Simulation summary

HSE06@PBE run on GeBi2Sb2Te7 (space group P3m1), +3% biaxial strain in the (0001) plane, other dimensions held (remark: doubtful: the step to a band edge, which was taken from another method's bands, may not hold here) finished: computed smallest direct gap = 0.461 eV
DFT (PBEsol) run on monoclinic Zn₅S₃Te₂ (space group C2, #5), under uniaxial strain of +3% in the [010] direction, other dimensions fixed finished: hole mass (harmonic mean over directions) = 0.286 m_e, energy relative to the unstrained cell = 5.478 meV/atom, uniaxial stress, positive in tension = 2.588 GPa
PET-MAD-S 1.6 (machine-learned potential) run on wurtzite MgTe, ε_biax = +2.4% in the (0001) plane finished: volume = 34.8 Å³/atom [measured: unstrained MgTe (P63mc): volume 32.42 Å³/atom (diffraction)]
DFT (PBEsol) run on Y2Si2O5Se2 (space group I4/mmm), at 4 GPa finished: volume = 13.4 Å³/atom